{"compound": "thorium oxyfluoride (ThOF2)", "space_group": "No. 194", "method": "r2SCAN", "computed band gap [eV]": 5.60}
{"compound": "MoAlB MAB phase", "space_group": "No. 63", "method": "PBE", "volume [Å³/atom]": 11.7, "experimental value": "volume 11.61 Å³/atom (diffraction)"}
{"compound": "Al4CON2", "space_group": "No. 82", "method": "HSE06", "volume [Å³/atom]": 10.8}
{"compound": "GaAs:Zn (N_Zn = 10^18.1 cm⁻³, T_growth = 675 °C, anion share = 0.5)", "method": "HSE (33% exact exchange) defect energies in mass action", "remark": "an upper limit", "log10 of the compensating charge per cm³": 12}
{"compound": "BaPt", "space_group": "No. 221", "method": "PBE", "net magnetic moment [μB/atom]": 0.00}
{"compound": "four-coordinate vacancy with one Sc neighbor in the polar phase of HfO2 at a relative chemical potential Δμ(O) of −3 eV", "method": "r2SCAN (Freysoldt)", "depth of the first electron [eV]": 2.03, "relaxation energy of the first electron [eV]": 1.11, "binding energy [eV]": 0.613}
{"compound": "Zr2AlGe", "space_group": "No. 38", "method": "r2SCAN", "density [g/cm³]": 6.10, "energy above competing phases [meV/atom]": 13, "cohesive energy [eV/atom]": 5.49, "states at Fermi level [per eV per atom]": 0.46}
{"compound": "GaSb:Cd (N_Cd = 10^19.81 cm⁻³, T_growth = 450 °C, anion share = 0.75)", "method": "HSE (33% exact exchange) defect energies in mass action", "log10 of the holes per cm³": 19.81, "log10 of the compensating charge per cm³": 15.08, "supersaturation [eV]": 0.0620}
{"compound": "aluminum oxyfluoride (AlOF)", "space_group": "No. 14", "method": "r2SCAN", "bulk modulus [GPa]": 123}
{"compound": "Ag2CdGa4Se8", "space_group": "P2", "method": "r2SCAN+rVV10", "volume [Å³/atom]": 25.1}
{"compound": "ZrN/HfO2/SiO2 heterostructure (t_HfO2 = 1.8 nm, t_SiO2 = 0.7 nm) whose cap, oxygen and contact planes respectively contain 3 Zr, 3 vacant site(s) and 4 vacant site(s)", "method": "PBE", "work of separation [J/m²]": 8.03}
{"compound": "PrGaGe", "space_group": "No. 109", "system": "(1 0 1) facet", "method": "r2SCAN", "surface energy [J/m2]": 1.02}
{"compound": "defect chalcopyrite zinc aluminum selenide", "method": "vdW-DF-cx", "density [g/cm³]": 4.37, "experimental value": "density 4.37 g/cm³ (direct experimental density, not x-ray)"}
{"compound": "Ba2CdB6O12", "space_group": "No. 148", "method": "r2SCAN+rVV10", "net magnetic moment [μB/atom]": 0.00}
{"compound": "α-BaZn2As2", "space_group": "Pnma", "method": "r2SCAN", "volume [Å³/atom]": 23.2, "experimental value": "volume 23.19 Å³/atom (diffraction)"}
{"compound": "Ta3Nb2Sb4", "space_group": "No. 8", "system": "(1 0 1) facet", "method": "RPBE", "adsorption energy of H by RPBE [eV]": -0.09}
{"compound": "BaY4In5", "space_group": "No. 123", "method": "PBE", "formation energy [eV/atom]": -0.48}
{"compound": "NbRh", "space_group": "No. 123", "system": "(1 0 1) facet", "method": "r2SCAN+rVV10", "surface energy [J/m2]": 2.72}
{"compound": "NbRh5", "space_group": "No. 166", "system": "(0001) facet", "method": "PBE", "surface energy [J/m2]": 2.01}
{"compound": "B19 MoIr", "space_group": "Pmma", "system": "(100) surface", "method": "PBE", "surface energy [J/m2]": 2.52}
{"compound": "YBi2O4Br", "space_group": "No. 123", "method": "r2SCAN+rVV10", "density [g/cm³]": 7.90, "energy above competing phases [meV/atom]": -83, "cohesive energy [eV/atom]": 5.02}
{"compound": "SrTl2Al2", "space_group": "I4/mmm", "method": "r2SCAN+rVV10", "formation energy [eV/atom]": -0.12}
{"compound": "Pd8Zn2P", "space_group": "No. 123", "method": "r2SCAN", "density [g/cm³]": 10.43, "energy above competing phases [meV/atom]": 26, "cohesive energy [eV/atom]": 3.99, "states at Fermi level [per eV per atom]": 0.57}
{"compound": "NiAl12", "space_group": "No. 139", "method": "r2SCAN", "volume [Å³/atom]": 15.3}